C3H10ClN3S (P-1): calculated and measured properties

Volume. Calculations give 9.67 Å³/atom with r2SCAN+rVV10. Measurements give 10.10 Å³/atom (293 K, diffraction).